Calculated properties

| Compound | Space group | System | Functional | Remark | Result | measured |
|---|---|---|---|---|---|---|
| orthorhombic ScGe2 (scandium digermanide) | Cmcm | - | HSE06 hybrid DFT | - | calculated bandgap energy 0.00 eV | band gap 0 eV (a metal, no gap) |
| cubic FeMoV6 | Pm-3 | neutral vacant Fe site (Va(Fe)), 32-atom supercell, referenced to the pure elements | SevenNet-0 (machine-learned potential) | - | formation energy 2.36 eV | - |
| Hf2NbAl | P4/mmm | neutral Al vacancy, 32-atom cell, from the pure elements | GGA-PBEsol | - | formation energy 2.99 eV | - |
| hexagonal Cu4ScLa | P6/mmm | - | GGA-PBEsol | - | near-Fermi-level density of states (DOS, window half-width ≈ 0.2 eV) 0.734 states/eV per atom; Hill shear modulus 24.92 GPa; VRH-averaged elastic modulus E 68.31 GPa; C11 149.6 GPa; C12 88.59 GPa; C13 61.56 GPa | - |
| monoclinic AlIn6P7 | Cm | neutral vacant P site (Va(P)) (site 4 of 4), 28-atom supercell, referenced to the pure elements | HSE06 hybrid DFT | doubtful: it includes the strain energy of another functional's geometry | formation energy 3.56 eV | - |
| monoclinic YSrBS4 | P21/m | Be atom occupying a B lattice site (Be(B)), 1 out of 4 | r2SCAN meta-GGA | - | substitutional energy -0.23 eV | - |
| orthorhombic LiKO | Cmce | (010) face, 9.5 Å thick film | GAM | doubtful: it includes the strain energy of another functional's geometry | specific surface energy 0.79 J m⁻² | - |
| orthorhombic Al2GaAs2Sb | Imm2 | (010) face, 18.5 Å thick film | EV93 | - | CBM depth below vacuum 3.60 eV | - |
| NiSi2 (nickel disilicide) | - | thin film exposing the (311) face, ~15 Å thick, outermost Si replaced by Al | HSE06 hybrid DFT | - | near-Fermi-level density of states (DOS, window half-width ≈ 0.2 eV) 0.252 states/eV per atom | - |
| tetragonal RhMnZr2 | P4/mmm | (110) face, 9.0 Å thick film | GGA-PBEsol | - | specific surface energy 2.16 J m⁻² | - |
| orthorhombic Zr3CAs | Cmcm | Si atom occupying an As lattice site (Si(As)), 1 out of 6 | optPBE-vdW | doubtful: it includes the strain energy of another functional's geometry | substitutional energy 0.87 eV | - |
| tetragonal In8La2SrBa5 | I4/mmm | - | GGA-PBEsol | - | average volume per atom 34.1 Å³/atom | - |
| tetragonal W2VGeSi5 | I4mm | - | r2SCAN meta-GGA | - | near-Fermi-level density of states (DOS, window half-width ≈ 0.2 eV) 0.252 states/eV per atom | - |
| monoclinic ZrHfS2Te2 | C2/m | two-dimensional crystal, 1L | HSE06+D3(BJ) | doubtful: it includes the strain energy of another functional's geometry | E_form -1.25 eV atom⁻¹ | - |
| W2SSe3 | P3m1 | Cr substituting for W (site 4 of 4), 1 in 12 | HISS | - | calculated largest energy gap near the Fermi level 1.232 eV; calculated energy separation between the highest filled and lowest empty states 1.232 eV | - |
| tetragonal Zn2SiGeP4 | I-4 | - | DFT-LDA | - | calculated largest energy gap near the Fermi level 1.065 eV; calculated energy separation between the highest filled and lowest empty states 1.065 eV | - |
| Ru2Co3Ni2 | R3m | (11-20) surface, 6.4 Å film | GGA-PBEsol | - | near-Fermi-level density of states (DOS, window half-width ≈ 0.2 eV) 1.448 states/eV per atom; degree of spin polarisation around E_F -30.67 %; highest spin moment of any atom 1.779 μB | - |
| monoclinic FeSbSe | P21/c | (010) face, 9.0 Å thick film | HISS | - | calculated minimum direct energy gap 1.317 eV | - |
| tetragonal CuTaTi | P4/nmm | (100) face, 4.8 Å thick film | HSEsol | - | calculated bandgap energy 0.00 eV | - |
| CdHgZn2Te4 | Cm | Ga substituting for Hg, 1 in 4 | HSE06 hybrid DFT | - | substitutional energy 0.60 eV | - |
| trigonal VNb2HfN4 | P3m1 | - | r2SCAN meta-GGA | - | near-Fermi-level density of states (DOS, window half-width ≈ 0.2 eV) 0.231 states/eV per atom | - |
| TaMnGe | P-62m | Zr substituting for Ta, 1 in 9 | r2SCAN meta-GGA | doubtful: it includes the strain energy of another functional's geometry | substitutional energy -1.39 eV | - |
| AlZn2Cu | - | thin film exposing the (100) face, thickness t ≈ 9 Å (ordered-cell indices), Au substitution at the outermost Al sites | r2SCAN meta-GGA | doubtful | near-Fermi-level density of states (DOS, window half-width ≈ 0.2 eV) 0.268 states/eV per atom | - |
| hexagonal Pd6YCa | P-6m2 | neutral vacant Pd site (Va(Pd)) (site 1 of 2), simulation box of 24 atoms | r2SCAN meta-GGA | - | mean radial shift ⟨Δr⟩ of the defect's first neighbours (negative if inward) -0.011 angstrom; largest displacement magnitude among host-lattice atoms 0.098 angstrom | - |
| B2 IrAl | Pm-3m | Sb substituting for Ir, 1 in 16 | HSE06 hybrid DFT | - | near-Fermi-level density of states (DOS, window half-width ≈ 0.4 eV) 0.236 states/eV per atom | - |
| cubic InCo4Se8 | F-43m | - | PBEsol+DMFT | - | largest lasting magnetic moment of any d shell in the paramagnetic regime 0.117 μB; maximum equal-time d-shell moment 1.336 μB | - |
| rhombohedral AgPt3 | R-3m | - | GGA-PBEsol | - | near-Fermi-level density of states (DOS, window half-width ≈ 0.4 eV) 0.827 states/eV per atom | - |
| monoclinic RhBr3 (rhodium tribromide) | C2/m | two-dimensional crystal, 2 layers thick | HISS | doubtful | electron effective mass 3.89 m_0 | - |
| hexagonal Ga3InTe4 | P63mc | Sn atom occupying a Ga lattice site (Sn(Ga)) (site 1 of 3), 1 out of 18 | rVV10 | - | substitutional energy 0.77 eV | - |
| In4GaB2As7 | Imm2 | - | r2SCAN meta-GGA | - | calculated energy separation between the highest filled and lowest empty states 0.073 eV | - |
| Sr2SnO4 | Cmce | Re substituting for Sn, 1 in 4 | DFT-LDA | - | net spin magnetic moment per cell 3.003 μB; highest spin moment of any atom 2.160 μB | - |
| tetragonal Al2Cu4Ag | I4/mmm | - | PET-OMat-S (machine-learned potential) | - | C44 82.68 GPa; Poisson's ratio from the Hill-averaged bulk and shear moduli 0.358 | - |